Calculated properties

Task: estimate the r2SCAN result for Zr4AsTe5 (space group R-3m, No. 166).
Answer: volume 28.3 Å³/atom

Q: What does B3LYP give for Ca(N3)2 (space group Fddd, No. 70)?
A: The volume is 13.8 Å³/atom.

Q: What does r2SCAN give for Sc2Ti2N3 (space group R-3m, No. 166)?
A: The volume is 11.8 Å³/atom.

Task: estimate the HSE06 result for K2CuAs (space group Cmcm, No. 63).
Answer: volume 28.4 Å³/atom

Task: estimate the r²SCAN+rVV10 result for CsAgNpS3 (space group Cmcm, No. 63).
Answer: volume 27.0 Å³/atom
Experimentally, it has a volume of 26.86 Å³/atom (100 K, diffraction).

Q: What does r²SCAN+rVV10 give for hexagonal antiperovskite Ba3SbN (space group P63/mmc)?
A: The volume is 32.5 Å³/atom.

Q: What does optB86b-vdW give for Nb2PtTe6 (space group C2/m, No. 12)?
A: The volume is 26.8 Å³/atom.

Q: What does r²SCAN+rVV10 give for Ag4Au4Sn (space group I4/mmm, No. 139)?
A: The volume is 17.7 Å³/atom.